{"compound": "Cd₂ZnO₃", "space_group": "Cc", "system": "P = 2.5 GPa", "method": "r2SCAN+D4", "cell volume per atom [Å3/atom]": 14.2}
{"compound": "In₂Ga₂SbN₅", "space_group": "R3m", "method": "r2SCAN meta-GGA", "cell volume per atom [Å3/atom]": 14.3}
{"compound": "BeZn₃S₄", "space_group": "P4̄3m", "system": "under uniaxial strain of +1.6% in the [001] direction", "method": "r2SCAN+D3(BJ)", "cell volume per atom [Å3/atom]": 18.0}
{"compound": "ZnO", "space_group": "P3m1", "method": "HSE06 hybrid DFT", "cell volume per atom [Å3/atom]": 11.9, "experiment": "ZnO (P63mc): volume = 11.80 Å³/atom (diffraction)"}
{"compound": "MgYAu₂Cd₂", "space_group": "P3̄m1", "method": "DFT (PBEsol)", "cell volume per atom [Å3/atom]": 20.6}
{"compound": "Ta₄Pt", "space_group": "Fmmm", "method": "HSE06 hybrid DFT", "cell volume per atom [Å3/atom]": 17.5}
{"compound": "In₃Ge", "space_group": "I4/mmm", "method": "DFT (PBEsol)", "cell volume per atom [Å3/atom]": 23.6}
{"compound": "orthorhombic AgAlO₂", "method": "DFT (PBEsol)", "cell volume per atom [Å3/atom]": 12.6, "experiment": "volume = 12.73 Å³/atom (diffraction)"}
{"compound": "LaNiAl₃", "space_group": "I4mm", "method": "SOGGA", "cell volume per atom [Å3/atom]": 18.7}
{"compound": "AlTiZnGa", "space_group": "Pmmm", "method": "r2SCAN+D3(BJ)-ATM", "cell volume per atom [Å3/atom]": 14.7}
{"compound": "Al4BP5", "space_group": "R3m", "method": "rev-vdW-DF2", "cell volume per atom [Å3/atom]": 19.1}
{"compound": "In₂Al₂NAs₃", "space_group": "P3m1", "method": "GFN1-xTB (tight binding)", "cell volume per atom [Å3/atom]": 21.2}
{"compound": "Cs₂HgPbSe₄", "space_group": "I4̄", "method": "PET-OMAD-S (machine-learned potential)", "cell volume per atom [Å3/atom]": 36.2}
{"compound": "Cd₂Ge₂AsP₃", "space_group": "C2", "system": "under uniaxial strain of +1% in the [100] direction", "method": "DFT (PBEsol)", "cell volume per atom [Å3/atom]": 22.9}
{"compound": "TiMnPt₂", "space_group": "I4/mmm", "method": "PET-OMat-S (machine-learned potential)", "cell volume per atom [Å3/atom]": 14.8}
{"compound": "Zn₂Cd₂SSeTe₂", "space_group": "Fmm2", "method": "Stillinger-Weber (force field)", "cell volume per atom [Å3/atom]": 27.2}
{"compound": "wolframite-type NiMoO₄", "system": "biaxial ε∥ = -2%, (010) plane", "method": "MACE-MPA-0 (machine-learned potential)", "remark": "not the ground state", "cell volume per atom [Å3/atom]": 10.9}
{"compound": "Al₂PAs", "space_group": "P3m1", "method": "r2SCAN+SOC", "cell volume per atom [Å3/atom]": 21.7}
{"compound": "HfTeH₂", "space_group": "R3m", "method": "r2SCAN meta-GGA", "cell volume per atom [Å3/atom]": 13.8}
{"compound": "CuAlCl₄", "space_group": "C2", "method": "PBEsol+D3(BJ)-ATM", "cell volume per atom [Å3/atom]": 22.2, "experiment": "CuAlCl4 (Pna21): volume = 25.06 Å³/atom (293 K, diffraction)"}
{"compound": "monoclinic HfO2", "space_group": "P21/c", "system": "+2% biaxial strain in the (010) plane", "method": "PET-OMat-S (machine-learned potential)", "cell volume per atom [Å3/atom]": 11.9, "experiment": "unstrained HfO2 (P21/c): volume = 11.53 Å³/atom (diffraction)"}
{"compound": "AlIn₃NP₃", "space_group": "Cm", "method": "PBE0", "cell volume per atom [Å3/atom]": 21.2}
{"compound": "TaWMo₂C₄", "space_group": "P2/m", "method": "HISS+SOC", "cell volume per atom [Å3/atom]": 10.2}
{"compound": "CdZnS₂", "space_group": "P4̄m2", "method": "PET-MAD-S 1.6 (machine-learned potential)", "cell volume per atom [Å3/atom]": 22.3}
{"compound": "Si₃GeC₆", "space_group": "Cm", "method": "OFR2", "cell volume per atom [Å3/atom]": 10.2}
{"compound": "Ba2Cl5", "space_group": "Ibam", "method": "DFT (PBEsol)", "cell volume per atom [Å3/atom]": 26.9}
{"compound": "Si₄GeSn₃", "space_group": "R3m", "system": "biaxial ε∥ = -1%, (0001) plane", "method": "r2SCAN meta-GGA", "cell volume per atom [Å3/atom]": 25.2}
{"compound": "NaLiS", "space_group": "P42/mmc", "method": "TPSS", "cell volume per atom [Å3/atom]": 20.0}
{"compound": "K₂Na₂STe", "space_group": "P4mm", "method": "PET-OMat-S (machine-learned potential)", "cell volume per atom [Å3/atom]": 31.1}
{"compound": "SiGe", "space_group": "R3̄m", "system": "biaxial ε∥ = +1.5%, (0001) plane", "method": "WC", "cell volume per atom [Å3/atom]": 21.9}
{"compound": "TiTaGe", "space_group": "P4/nmm", "method": "r2SCAN+SOC", "cell volume per atom [Å3/atom]": 16.1}
{"compound": "BaMg2Sb2", "space_group": "I4/mmm", "method": "DFT (PBEsol)", "cell volume per atom [Å3/atom]": 29.7, "experiment": "BaMg2Sb2 (P-3m1): volume = 31.92 Å³/atom (diffraction)"}